Within DFT-PBEsol, Bi2ScAlO6 in P4/mmm is found to have an elastic constant C33 of 329.6 GPa, an elastic constant C44 of 84.89 GPa, a Poisson's ratio (Hill average) of 0.272, a longitudinal speed of sound in a polycrystal of 6.135 km/s, a transverse speed of sound in a polycrystal of 3.436 km/s and an elastic Debye temperature of 501.1 K.

Within DFT-PBEsol, GeSiO4 in P21/c is found to have a mean electron effective mass of 0.35 m_e.

Within PET-MAD-S 1.6 (machine-learned potential), 3C-SiC in F-43m is found to have an energy relative to the P63mc (form 1) structure of -4.83 meV/atom.

demicheleite-(Cl) (BiSCl) in Pnma (at 3 GPa) was studied in DFT (LDA), where its mean electron effective mass equals 0.99 m_e.

In the lab, ZrAg (P4/nmm) shows a volume of 19.85 Å³/atom (diffraction). ZrAg in Pm-3m was studied in rVV10, where its volume equals 20.7 Å³/atom.

Experiment gives PbTiO3 (P4mm) a density of 7.96 g/cm³ and a = 3.896 Å (perovskite cell, c/a 1.063). tetragonal PbTiO3 was studied in DFT-PBE, where its density equals 7.162 g/cm³, its mean distance to the nearest neighbour equals 1.993 Å, its lattice constant a equals 3.842 Å, its lattice constant c equals 4.761 Å and its shortest distance from Pb to another atom equals 2.488 Å.

Within PET-OMat-S (machine-learned potential), LiTiC2O6 in R32 is found to have a volume of 10.3 Å³/atom.

Within DFT-PBEsol, NiSi in P213 (same cell size and shape as IrSi) is found to have a density of states within about 0.2 eV of the Fermi level of 0.402 states/eV per atom.

FeCoB in Cm was studied in DFT-PBE, where its net magnetic moment equals 0.99 μB/atom.

Measurements on NaSbF6 (Fm-3m) find a = 8.203 Å. Within DFT-PBEsol, NaSbF6 in Fm-3m is found to have a lattice constant a of 8.427 Å, a density of 2.871 g/cm³ and a mean distance to the nearest neighbour of 1.958 Å.

Within DFT (r2SCAN), Zr2WSiO8 in R3m (+1.5% uniaxial strain along [0001]) is found to have a mean transverse strain of -0.691 %.

ordered Mg0.5Cd0.25Zn0.25O in P4mm ([110] axis strained uniaxially by +0.8%) was studied in DFT-PBEsol, where its mean transverse strain equals -0.270 %.

ordered Sn0.5Si0.5O2 in P-6m2 was studied in RPBE (remark: doubtful), where its hole mass (harmonic mean over directions) equals 5.538 m_e.

VB in Fm-3m was studied in DFT (LDA), where its density of states within about 0.2 eV of the Fermi level equals 0.259 states/eV per atom, its mean Fermi velocity equals 4.546 10⁵ m/s, its shear modulus (Hill average) equals 164.1 GPa, its Young's modulus (Hill average) equals 407.4 GPa, its elastic constant C11 equals 623.5 GPa and its elastic constant C12 equals 82.50 GPa.

GaAl2As3 in P3m1 ([1-100] axis strained uniaxially by +1.6%) was studied in DFT-PBEsol, where its mean electron effective mass equals 0.07 m_e.

Pb3Ti2SnO9 in P4/mmm (3 GPa) was studied in revTPSS, where its calculated band gap equals 1.78 eV.